Li4H8O4Br3Cl (Pm)
functional: LDA
remark: doubtful: it includes the strain energy of another functional's geometry
energy of formation: -1.54 eV/atom

(010)-oriented H-LaBO3 surface (P21/m), 5.1 Å thick layer
functional: HSE06@PBE
computed band gap: 5.88 eV

Pd (Fm-3m), neutral Pd vacancy, calculated in a cell of 27 atoms
functional: PBEsol
mean outward shift of the defect site's first shell of neighbours: -0.041 Å
largest shift of a host atom: 0.041 Å

face-centered cubic Pt, neutral Pt vacancy, 27-atom supercell, elemental reference states
functional: SevenNet-0 (machine-learned potential)
defect formation energy: 0.80 eV
experiment: Pt (fcc, Fm-3m): vacancy formation energy 1.51 eV

Ba4Zn2AsPBi2 (Cm)
functional: PBE0@PBE
computed band gap: 1.48 eV

B4AlSb3As2 (Imm2)
functional: PET-OMAD-S (machine-learned potential)
longitudinal speed of sound in a polycrystal: 5.711 km/s
transverse speed of sound in a polycrystal: 3.342 km/s
elastic Debye temperature: 422.6 K

ZrHfCN (R3m), Ti substituting for Hf, 1/7 substitution
functional: PET-MAD-S 1.6 (machine-learned potential)
substitution energy: 0.31 eV

(11-20)-oriented 2H-InCuO2 surface (P63/mmc), 8.2 Å thick layer
functional: LDA
surface energy: 1.10 J/m2

VTi2C3 (Immm)
functional: PBEsol
energy of formation: -0.79 eV/atom

SnSi2Ge3 (I-4m2)
functional: PET-OMAD-S (machine-learned potential)
bulk modulus: 64 GPa

TiSb2 (I4/mcm), neutral Sb-on-Ti antisite, Sb-rich case, periodic cell with 24 atoms
functional: PET-OMAD-S (machine-learned potential)
defect formation energy: 1.40 eV

Hf2ZrCN2 (C2)
functional: PBEsol
remark: doubtful: it includes the strain energy of another functional's geometry
energy of formation: -1.77 eV/atom

Li4ZrTiO6 (C2)
functional: MACE-MPA-0 (machine-learned potential)
volume: 9.7 Å³/atom

CdZnSSe (R3m), (11-20) surface, 10.0 Å film
functional: PBEsol
ionization energy: 5.71 eV

WTiMo2Te8 (Pm)
functional: PBE+D3(BJ)
lattice constant a: 6.413 Å
lattice constant b: 3.464 Å
lattice constant c: 13.11 Å
density: 8.259 g/cm³
mean distance to the nearest neighbour: 2.733 Å
β of the conventional cell: 94.13 °

VF2 (P42/mnm), (001) surface, 6.5 Å film
functional: PBEsol
computed band gap: 0.00 eV

(11-20)-oriented SnPb2S2Se surface (P3m1), 8.5 Å thick layer
functional: HSEsol
computed smallest direct gap: 1.805 eV

IrPd3 (P-3m1), (10-10) surface, 9.4 Å film
functional: rVV10
remark: doubtful: it includes the strain energy of another functional's geometry
surface energy: 1.85 J/m2

(100)-oriented Al4CuPt surface (I422), 6.1 Å thick layer
functional: PBE
remark: doubtful: it includes the strain energy of another functional's geometry
surface energy: 1.34 J/m2

Ni4Fe (Immm)
functional: MEAM (force field)
shear modulus (Hill average): 84.11 GPa
Young's modulus (Hill average): 218.5 GPa

rutile (TiO2), (001) slab, 5.9 Å thick layer
functional: HSE06
ionization energy: 7.85 eV
experiment: ionisation energy 7.57 eV (single crystal, (001) face, UPS work function plus XPS valence-band edge)

HfZr5N8 (R-3m)
functional: PET-OMat-S (machine-learned potential)
shear modulus (Hill average): 76.80 GPa
Young's modulus (Hill average): 203.8 GPa
highest zone-centre vibration of the computed cell: 763.2 cm⁻¹
energy of mixing from Hf3N4 and Zr3N4 in the Fd-3m structure: -2.928 meV/atom
Poisson's ratio (Hill average): 0.327
longitudinal speed of sound in a polycrystal: 6.778 km/s

(101)-oriented NiRuSi4 surface (P4/mmm), 9.6 Å thick layer
functional: PBE
density of states within about 0.2 eV of the Fermi level: 0.539 states/eV per atom

TaNbN (P3m1)
functional: PET-OMAD-S (machine-learned potential)
elastic constant C44: 75.19 GPa
Poisson's ratio (Hill average): 0.339
longitudinal speed of sound in a polycrystal: 5.497 km/s
transverse speed of sound in a polycrystal: 2.714 km/s
elastic Debye temperature: 383.5 K

Al5InP6 (P3m1), C substituting for P (site 3 of 6), doped with 4.17% carbon
functional: PBEsol
remark: doubtful: the moment doesn't fit the electron count, so bands are partly filled on this k-mesh
computed widest gap near the Fermi level: 0.986 eV
computed gap between filled and empty levels: 0.000 eV

Hf3S3Te2Se (P31m)
functional: PBE+D3(BJ)
lattice constant a: 6.431 Å
lattice constant c: 6.181 Å
density: 7.244 g/cm³
mean distance to the nearest neighbour: 2.622 Å
mean spacing of the layers: 6.181 Å

In3Al2As5 (Imm2), (100) surface, 8.4 Å film
functional: LDA
electron affinity: 4.23 eV

Ga2TeS, 2D sheet
functional: MS2
remark: doubtful
ionization energy: 5.35 eV

ZrHfSi2O8 (C222)
functional: LDA
remark: doubtful: it includes the strain energy of another functional's geometry
energy of formation: -3.31 eV/atom

α-GeTe (R3m), (11-20) surface, 10.4 Å film
functional: HSE06@PBE
computed band gap: 1.02 eV
experiment: bulk GeTe (R3m): optical gap 0.8 eV (crystalline, approximate absorption edge, probably Burstein-shifted above the true gap)

(11-20)-oriented LiNbO3-type TaLiO3 surface, 7.8 Å thick layer
functional: PBE0@PBE
ionization energy: 8.58 eV

TiSn2O6 (C222)
functional: PBEsol
highest zone-centre vibration of the computed cell: 940.2 cm⁻¹